Calculated properties

cubic perovskite CsCaCl₃ was studied in HSE, where its calculated E_g (direct) equals 6.919 eV.
Cd3 Mg2 S4 Se1 (R3m) (ε_biax = +0.75% in the (10-10) plane) was studied in HSE, where its calculated E_g (direct) equals 2.038 eV, its E_strain equals 0.730 meV per atom and its mean biaxial stress (tension positive) equals 0.624 GPa.
KYTe2 (P-3m1) was studied in HSE, where its calculated E_g (direct) equals 2.631 eV.
K1 Na2 O1 P1 S3 (Cm) (pressurized to 1.5 GPa) was studied in SOGGA, where its calculated E_g (direct) equals 3.073 eV.
Br1 Cl1 I1 Li3 (Cc) (ε_biax = +0.75% in the (100) plane) was studied in GLLB-SC, where its calculated E_g (direct) equals 7.633 eV.
KLiBeTe2 (P3m1) was studied in SCAN0, where its calculated E_g (direct) equals 3.302 eV.
Mg1 O2 Zn1 (Pmmn) (ε_biax = -0.75% in the (100) plane) was studied in HSE, where its calculated E_g (direct) equals 4.874 eV. In the lab, Mg1 O2 Zn1 (alloy, P63mc) shows a band gap of 4.5 eV (film).
Within GGA-PBEsol, Mg5 S4 Te1 (I-4m2) ((001) in-plane biaxial strain of +2%, no out-of-plane cell relaxation) is found to have a calculated E_g (direct) of 1.841 eV.
Within DFT-LDA, Ba3AsCl3 (Pm-3m) (on the lattice of Sr3AsCl3) is found to have a calculated E_g (direct) of 0.286 eV.
wurtzite MgTe was studied in mTASK, where its calculated E_g (direct) equals 5.399 eV. In experiments on MgTe (P63mc), the band gap is 3.49 eV (β, wurtzite, direct).
Within HISS+SOC, Ac1 Li2 Na1 P2 (P-3m1) (ε_biax = -1.5% in the (0001) plane) is found to have a calculated E_g (direct) of 1.965 eV.
Within HSE, Al1 Ga2 N4 Sc1 (P-4m2) (ε_biax = -2% in the (110) plane) is found to have a calculated E_g (direct) of 3.861 eV.
Within GGA-PBEsol, BaSrTe2 (R3m) is found to have a calculated E_g (direct) of 2.055 eV.
Within HSEsol, Hg1 Mg1 Na1 Sb1 (F-43m) is found to have a calculated E_g (direct) of 0.702 eV.
Within HSE, Ag1 Al3 As2 Te2 (P-4m2) is found to have a calculated E_g (direct) of 1.699 eV.
rocksalt ZnO (Fm-3m) (uniaxial strain ε = -1.5% along [001]) was studied in HSE, where its calculated E_g (direct) equals 3.733 eV. Experiment gives unstrained ZnO (P63mc) a band gap of 3.2 eV (bulk).
Within vdW-DF2, Al1 In1 S1 Se1 (Pm) is found to have a calculated E_g (direct) of 0.545 eV.
Zn4SSe2Te (I-42m) (-3% uniaxial strain along [001], other dimensions held) was studied in HSE, where its calculated E_g (direct) equals 2.406 eV, its E_strain equals 6.160 meV per atom and its axial stress under uniaxial loading (tensile positive) equals -2.643 GPa.
Within HSE, SiO2 (C2221) is found to have a calculated E_g (direct) of 7.517 eV. In experiments on SiO2 (P42/mnm), the optical gap is 8.75 eV (single crystal, 290 K, optical absorption threshold).
Within HSE, Se2 Sn1 (I-42d) (lattice fixed to that of GeSe₂) is found to have a calculated E_g (direct) of 2.062 eV. In the lab, unstrained Se2 Sn1 (CdI2 type (C6), P-3m1) shows a smallest direct gap of 1.62 eV (direct transition, optical absorption).
Within DD-r²SCANH, Ba4MgTe5 (R-3m) is found to have a calculated E_g (direct) of 3.181 eV.
Cd2 Hg1 Mg1 Te4 (I-42m) was studied in DD-RSH-CAM, where its calculated E_g (direct) equals 1.793 eV.
Within sX-LDA, K2PdH2 (I4/mmm) is found to have a calculated E_g (direct) of 1.960 eV and a hole conductivity effective mass (directional harmonic mean) of 1.406 m_e.
K3 Na4 Rb1 S4 (I4mm) was studied in SCAN0, where its calculated E_g (direct) equals 4.495 eV.